When AlBN2 (space group P3m1) (under biaxial strain of -3.6% in the (0001) plane) is calculated with PW91, the ⟨ε∞⟩ is 4.916.
When PbSiC2 (space group P3m1) is calculated with GGA-PBE (remark: doubtful), the ⟨ε∞⟩ is 10.38 and the n∞ (orientational average) is 3.222.
We ran PBEsol+D3(BJ)-ATM on rock-salt MgS (space group Fm-3m) (at 5 GPa) and found that its ⟨ε∞⟩ is 5.564, its n∞ (orientational average) is 2.359 and its extraordinary minus ordinary refractive index is 0.000. Experimentally, MgS (Fm-3m) at ambient pressure has a refractive index of 2.268 (at 589 nm, 298 K). Experimentally, MgS (rock salt, Fm-3m) at ambient pressure has an electronic permittivity of 5.1.
When ordered ZnSe0.25Te0.75 (space group P3m1) is calculated with GGA-PBE (remark: doubtful), the ⟨ε∞⟩ is 8.772 and the n∞ (orientational average) is 2.962.
When zincblende CdS is calculated with GGA-PBEsol (remark: doubtful), the ⟨ε∞⟩ is 6.443 and the n∞ (orientational average) is 2.538. Measurements on it find an electronic permittivity of 5.27 (zincblende) and a refractive index of 2.5 (hawleyite, at 589 nm).
We ran PBE+D3(BJ) on cubic BAs and found that its ⟨ε∞⟩ is 9.749.
We ran DFT-LDA on ordered SrBr1.5I0.5 (space group P-6m2) and found that its ⟨ε∞⟩ is 2.854, its n∞ (orientational average) is 1.690 and its extraordinary minus ordinary refractive index is 0.164.
We ran GGA-PBE on ordered Sn0.2Si0.8C (space group I-4m2) (remark: doubtful) and found that its ⟨ε∞⟩ is 7.597 and its n∞ (orientational average) is 2.756.
When AlGa2PAs2 (space group P3m1) (under biaxial strain of -1.5% in the (11-20) plane) is calculated with GGA-PBEsol (remark: doubtful), the ⟨ε∞⟩ is 11.19 and the n∞ (orientational average) is 3.345.
When In2AlP2As (space group Imm2) (-1% uniaxial strain along [010]) is calculated with GGA-PBEsol (remark: doubtful), the ⟨ε∞⟩ is 10.85 and the n∞ (orientational average) is 3.294.
When CuAu-ordered GaAlAs2 (space group P-4m2) (+1% biaxial strain in the (001) plane) is calculated with GGA-PBE (remark: doubtful), the ⟨ε∞⟩ is 12.43 and the n∞ (orientational average) is 3.526.
We ran GGA-PBEsol on defect chalcopyrite Ga2HgSe4 (+1.5% strain applied along the [001] axis) (remark: doubtful) and found that its ⟨ε∞⟩ is 9.055 and its n∞ (orientational average) is 3.009.
When TaScBa2O6 (space group P4/mmm) is calculated with GGA-PBE (remark: doubtful), the ⟨ε∞⟩ is 5.066 and the n∞ (orientational average) is 2.251.
When Ga2Al2PAs3 (space group P-4m2) is calculated with r2SCAN+D3(BJ)-ATM, the ⟨ε∞⟩ is 9.353 and the n∞ (orientational average) is 3.058.
When Al3As2Sb (space group I-4m2) (under biaxial strain of -2% in the (001) plane) is calculated with GGA-PBE (remark: doubtful), the ⟨ε∞⟩ is 10.59 and the n∞ (orientational average) is 3.255.
When NaLaTi2O6 (space group I-42m) (-1.2% biaxial strain in the (001) plane) is calculated with GGA-PBEsol, the ⟨ε∞⟩ is 6.602, the n∞ (orientational average) is 2.570 and the extraordinary minus ordinary refractive index is -0.002.
When ordered Sc0.5In0.5N (space group P-3m1) (+2.4% strain applied along the [0001] axis) is calculated with GGA-PBE (remark: doubtful), the ⟨ε∞⟩ is 10.56 and the n∞ (orientational average) is 3.250.
We ran GGA-PBEsol on tetragonal BaTiO3 (space group P4mm) (-0.75% biaxial strain in the (001) plane) and found that its ⟨ε∞⟩ is 6.185, its n∞ (orientational average) is 2.487 and its extraordinary minus ordinary refractive index is -0.160. Experiment gives unstrained BaTiO3 (P4mm) an electronic permittivity of 5.8 (square of refractive index), a refractive index of 2.4 (average index) and a size of the birefringence of 0.097 (single crystal, at 450 nm).
When ordered Sn0.75Si0.25O2 (space group R-3) is calculated with GGA-PBE (remark: doubtful), the ⟨ε∞⟩ is 5.541 and the n∞ (orientational average) is 2.354.
We ran r2SCAN+D3(BJ) on InSc2N3 (space group P-3m1) (under biaxial strain of -2% in the (10-10) plane) and found that its ⟨ε∞⟩ is 8.404 and its n∞ (orientational average) is 2.899.
When Ba2H3NO6 (space group P-62m) is calculated with GGA-PBE, the ⟨ε∞⟩ is 2.850, the n∞ (orientational average) is 1.688 and the extraordinary minus ordinary refractive index is -0.046. As measured, it has a size of the birefringence of 0.08 (at 589.6 nm, retardation in a polarizing microscope).
When Al3PAsSb (space group Imm2) is calculated with GGA-PBEsol (remark: doubtful), the ⟨ε∞⟩ is 10.28 and the n∞ (orientational average) is 3.206.
When AgYTe2 (space group P-421m) (-1% strain applied along the [110] axis) is calculated with GGA-PBEsol (remark: doubtful), the ⟨ε∞⟩ is 12.20 and the n∞ (orientational average) is 3.493.
When rocksalt CaS is calculated with GGA-PBE, the ⟨ε∞⟩ is 4.988, the n∞ (orientational average) is 2.233 and the extraordinary minus ordinary refractive index is 0.000.
When ZnCdGe2O6 (space group R3) (same cell size and shape as CdZnHf2O6) is calculated with GGA-PBEsol (remark: doubtful), the ⟨ε∞⟩ is 5.542 and the n∞ (orientational average) is 2.354.
We ran GGA-PBE on h-ScN (space group P63/mmc) (wurtzite-type initial configuration) (remark: doubtful) and found that its ⟨ε∞⟩ is 8.150 and its n∞ (orientational average) is 2.855. As measured, ScN (Fm-3m) has an electronic permittivity of 8.3 (film, spectroscopic ellipsometry) and a refractive index of 2.46.
When Cu3PS4 (space group Pmn21) (under +6.75% shear between [100] and [001]) is calculated with GGA-PBEsol (remark: doubtful), the ⟨ε∞⟩ is 10.36 and the n∞ (orientational average) is 3.219.
When cubic Rb2TeI6 is calculated with GGA-PBE, the ⟨ε∞⟩ is 5.004, the n∞ (orientational average) is 2.237 and the extraordinary minus ordinary refractive index is 0.000.
When AlCoO3 (space group R-3) (P = 3 GPa) is calculated with GGA-PBEsol (remark: doubtful), the ⟨ε∞⟩ is 7.896 and the n∞ (orientational average) is 2.810.
When ordered Hf0.5Ti0.5O2 (space group I-4m2) is calculated with GGA-PBE, the ⟨ε∞⟩ is 5.387.
When rocksalt NaI is calculated with PBE+D3, the ⟨ε∞⟩ is 3.430, the n∞ (orientational average) is 1.852 and the extraordinary minus ordinary refractive index is 0.000. When it is measured, the electronic permittivity is 2.91 (NaCl type) and the refractive index is 1.7745 (at 589 nm, 298 K).
When BiOBr (space group Pnma) ((001) in-plane biaxial strain of +2.25%, no out-of-plane cell relaxation) is calculated with r2SCAN+D4, the ⟨ε∞⟩ is 5.531 and the n∞ (orientational average) is 2.352. In the lab, BiOBr (layered BiOBr, P4/nmm) shows a refractive index of 2.2 (nanostructure, at 1550 nm, in the basal plane, spectral ellipsometry).